- WMoS2Te2 [P3m1, no. 156], point defect W_Mo (q = 0), 24-atom cell, from the pure elements: DFT (LDA) (remark: doubtful: it includes the strain energy of another functional's geometry) ΔEf 0.42 eV
- VNbS4 [Pm, no. 6], isolated sheet, 2 layers: PBE+D3(BJ) DOS within ~0.2 eV of EF 0.507 states/eV per atom, spin polarization near the Fermi level -27.53 %, maximum local spin moment 0.962 Bohr magnetons
- lithium bromide (LiBr), film, in (001) orientation,, about 14 Å thick, with Cu for the outermost Li: DFT (PBE) electron affinity 3.59 eV
- diamond cubic silicon (001) surface [Fd-3m, no. 227], 17.8 Å film, hydrogen-capped: HSEsol calculated Eg^dir 1.482 eV; vs measured: bulk Si (diamond, Fd-3m): smallest direct gap 3.35 eV (0 K, at zone centre)
- Mg2ZnO3 [C2/m]: SevenNet-l3i5 (machine-learned potential) formation energy from the elements -2.24 eV per atom
- MgCd3ZnTe5 [Cm, no. 8], point defect Bi_Te (next to 1 Cd and 3 Mg), 1 in 15: DFT (PBEsol) (remark: doubtful: the moment doesn't fit the electron count, so bands are partly filled on this k-mesh) net μ_spin per cell 0.556 Bohr magnetons, maximum local spin moment 0.127 Bohr magnetons
- ZrSn3Te8 [R-3m, no. 166], point defect As_Te (next to 3 Sn), 6.25% As: DFT (PBEsol) DOS within ~0.4 eV of EF 0.583 states/eV per atom
- tetragonal tungsten disilicide (110) surface, 6.9 Å film: DFT (PBE) mean nearest-neighbor separation 2.540 Å, slab thickness between the outermost nuclei 4.673 Å, minimum nearest-neighbour distance 2.515 Å
- aluminum nitride (AlN) [F-43m, no. 216], point defect Cd_Al, 1 in 27: HSE03 calculated max. energy gap near EF 3.396 eV, calculated ε(lowest unoccupied) − ε(highest occupied) 0.000 eV, net μ_spin per cell 1 Bohr magnetons, maximum local spin moment 0.140 Bohr magnetons; vs measured: undoped AlN (zinc blende, F-43m): band gap 5.34 eV (indirect)
- Ti2Co3Al3 [P-4m2]: DFT (PBE) cell length a 3.700 Å, unit cell dimension c 7.795 Å
- NbC [P63/mmc]: DFT (PBEsol) (remark: doubtful: it includes the strain energy of another functional's geometry) formation energy from the elements -0.44 eV per atom; vs measured: NbC (cubic, Fm-3m): formation enthalpy -138.1 kJ/mol (298 K)
- ZnCdSc4O8 [R3m, no. 160]: DFT (PBEsol) V/N 12.6 Å3/atom
- ordered Mg0.5Zn0.5O (110) surface [P4/mmm, no. 123], 6.4 Å film: PBE0@PBE (remark: doubtful: the step to a band edge, which was taken from another method's bands, may not hold here) calculated VBM–CBM gap 3.53 eV; vs measured: Mg0.5Zn0.5O (alloy): band gap 4.5 eV (film, metastable solid solution)
- Sn2GeSe6, isolated sheet: DFT (LDA) VBM depth below vacuum 6.07 eV
- 2H-molybdenum ditelluride, isolated sheet, 2 layers: PBE0@PBE electron affinity 3.29 eV; vs measured: MoTe2 (P63/mmc): electron affinity 4.14 eV (film, 5.6 nm, UPS valence edge combined with the Tauc gap)
- Zn2PBr [R3m, no. 160]: PBE+D2 (remark: doubtful: it includes the strain energy of another functional's geometry) formation energy from the elements -0.43 eV per atom
- PtNi2 (100) surface [I4/mmm, no. 139], 5.3 Å film: DFT (LDA) mean nearest-neighbor separation 2.383 Å, slab thickness between the outermost nuclei 3.673 Å, minimum nearest-neighbour distance 2.304 Å
- Ba2SnPbO6, film, in (100) orientation,, about 9 Å thick, with S for the outermost O: DFT (PBEsol) VBM depth below vacuum 6.50 eV
- Hf4Co7Ge6 [Im-3m]: DFT (PBE) cell length a 7.852 Å
- TiPtSi2 [Pmc21, no. 26]: DFT (PBE) θD^el 291.0 K
- magnesium metavanadate (MgV2O6) [C2/m, no. 12], (110)-oriented surface, 13.0 Å film: DFT (PBEsol) electron affinity 5.25 eV
- BaCa2Sb2 (11-20) surface [P-3m1, no. 164], 10.2 Å film: HSE06@PBE electron affinity 2.21 eV
- AuAlS3 (010) surface [Cc, no. 9], 22.5 Å film: DFT (PBE) VBM depth below vacuum 6.09 eV
- chalcopyrite silver aluminum sulfide (110) surface, 9.9 Å film: PBEsol+D3(BJ) (remark: doubtful: it includes the strain energy of another functional's geometry) surface energy σ 0.79 J m-2
- CuAl4, film, in (001) orientation,, about 12 Å thick ({311} on the underlying cubic axes), with Mg for the outermost Al: DFT (PBE) DOS within ~0.2 eV of EF 0.400 states/eV per atom
- Fe5Co [Cmmm], (010) surface, 6.0 Å film: DFT (PBEsol) spin polarization near the Fermi level -47.56 %, maximum local spin moment 2.626 Bohr magnetons
- TaMoS3Te [P3m1]: rev-vdW-DF2 DOS within ~0.4 eV of EF 0.453 states/eV per atom
- ZrGa3 [I4/mmm, no. 139]: RPBE DOS within ~0.4 eV of EF 0.311 states/eV per atom
- PdNiGeSi (100) surface [Pmn21, no. 31], 8.4 Å film: DFT (r2SCAN) surface energy σ 1.43 J m-2
- WMo2Si6 [C222, no. 21]: DFT (PBEsol) V/N 13.3 Å3/atom
- Nb2W3Mo2 [R3m], neutral W-on-Mo antisite (next to 4 Nb and 4 W), 28-atom cell: DFT (r2SCAN) DOS within ~0.4 eV of EF 0.429 states/eV per atom
- zincblende titanium carbide [F-43m, no. 216], point defect V_Ti (q = 0), 32-atom cell: DFT (PBE) net μ_spin per cell 2 Bohr magnetons, maximum local spin moment 0.300 Bohr magnetons